DFT results

Li4NCl in R-3m, +1.5% biaxial strain in the (10-10) plane
functional: optB88-vdW
calculated band gap E_g: 1.91 eV

tetragonal La2BaO2 in I4/mmm, No. 139, +3% biaxial strain in the (110) plane
functional: rSCAN
calculated band gap E_g: 0.00 eV

rhombohedral Mn2O3 in R-3, No. 148, -2% biaxial strain in the (0001) plane
functional: HSE06
calculated band gap E_g: 0.19 eV
measured: unstrained Mn2O3 (ζ, perovskite, P-1): band gap = 0.45 eV (direct)

fcc Ar in Fm-3m, No. 225
functional: optB86b-vdW
calculated band gap E_g: 8.64 eV
measured: band gap = 14.2 eV (exciton series limit in absorption and reflection)

trigonal TiZrSe2Te2 in P3m1, No. 156, at 1.5 GPa
functional: PBEsol+DMFT
calculated band gap E_g: 0.00 eV

monoclinic C6H8Cl2N2Pd in P2/c, No. 13, +1% biaxial strain in the (010) plane
functional: rVV10
calculated band gap E_g: 1.16 eV

monoclinic Pt3Co7Fe2 in Cm, No. 8, -1% biaxial strain in the (001) plane
functional: r²SCAN
calculated band gap E_g: 0.00 eV

Mo2NiPt in Pmm2, at 4 GPa
functional: HSE06
calculated band gap E_g: 0.00 eV

tetragonal Al4Ru5Ti in P4/mmm, No. 123, at 10 GPa
functional: MS-PBEl
calculated band gap E_g: 0.00 eV

orthorhombic Ge4SPoTe2 in Fmm2, No. 42, +0.8% biaxial strain in the (001) plane
functional: MN15
remark: doubtful: the result may owe much to the strain of another method's geometry
calculated band gap E_g: 1.86 eV

tetragonal Bi4RuBr2 in I4/m, No. 87, +3% biaxial strain in the (110) plane, other dimensions held
functional: rev-vdW-DF2
calculated band gap E_g: 0.77 eV

tetragonal ZnPt4Cr in P4/mmm, No. 123
functional: HSE06
remark: not the ground state
calculated band gap E_g: 0.00 eV

tetragonal In3CuSb2Se2 in P-4m2, No. 115, on the lattice of CuIn3Sb2Te2
functional: PBE0
remark: doubtful: the run may have ended in a false, metastable or unconverged electronic or spin state
calculated band gap E_g: 0.00 eV

tetragonal Ru4MoTi5 in P4/mmm, No. 123
functional: vdW-DF-C09
calculated band gap E_g: 0.00 eV

Cl in Cmce, +0.75% uniaxial strain along [100]
functional: rev-vdW-DF2
calculated band gap E_g: 2.15 eV

monoclinic RnF3 in P2_1/c, No. 14, on the lattice of XeF3
functional: HSE06+D3
calculated band gap E_g: 4.55 eV

HfTiPd2Ge4 in P4mm
functional: HISS
calculated band gap E_g: 0.00 eV

MgCdHg2Se4 in R3m, R3m order with 30% unlike pairs
functional: HSE06
calculated band gap E_g: 0.71 eV

tetragonal Pt2UGe2 in P4/nmm, No. 129
functional: LDA
calculated band gap E_g: 0.00 eV
measured: band gap = 0 eV (CaBe2Ge2 type, a metal, no gap)

L12 Pt3Co, -1% biaxial strain in the (110) plane
functional: r²SCAN
calculated band gap E_g: 0.00 eV

cubic Kr in Fm-3m, No. 225
functional: GLLB-SC
calculated band gap E_g: 12.98 eV
measured: Kr (solid, Fm-3m): band gap = 11.61 eV

monoclinic Zr2Hf3N4 in C2/m, No. 12, -1.2% biaxial strain in the (001) plane
functional: r²SCAN
calculated band gap E_g: 0.00 eV

trigonal SiGe in P3m1, No. 156
functional: HSE06
calculated band gap E_g: 1.08 eV
measured: Si0.5Ge0.5 (alloy, amorphous): optical gap = 1.45 eV (film, hydrogenated a-Si,Ge:H, about 50 at.% Ge, glow discharge, Tauc plot)

tetragonal Hg2PbMgTe4 in I-42m, No. 121, on the lattice of MgCdHg2Te4
functional: PBEsol
calculated band gap E_g: 0.17 eV

orthorhombic-I ZrO2, +1.6% biaxial strain in the (001) plane
functional: HSE06
calculated band gap E_g: 5.23 eV
measured: ZrO2 (phase not stated): band gap = 5.8 eV (gate oxide)

InSbSSe2 in P3m1, +0.5% uniaxial strain along [11-20]
functional: r²SCAN+D3(BJ)
calculated band gap E_g: 0.62 eV

AgCs2SbCl6 double perovskite
functional: evGW0@r²SCAN
calculated band gap E_g: 2.62 eV

21H-SiC in P3m1
functional: DD-r²SCANH
calculated band gap E_g: 2.86 eV
measured: SiC (6H, P63mc): band gap = 3.02 eV

monoclinic PbN3Br in P2_1/m, No. 11, on the lattice of PbN3Cl
functional: evGW0@PBEsol
calculated band gap E_g: 4.07 eV

monoclinic LuSr2AsO6 in C2/m, No. 12
functional: LDA
calculated band gap E_g: 3.54 eV

trigonal Zn4HgCdSe6 in P3m1, No. 156
functional: HSE06
calculated band gap E_g: 1.16 eV

cubic Hf2SnBaO6 in Fm-3m, No. 225
functional: HSE06
calculated band gap E_g: 3.75 eV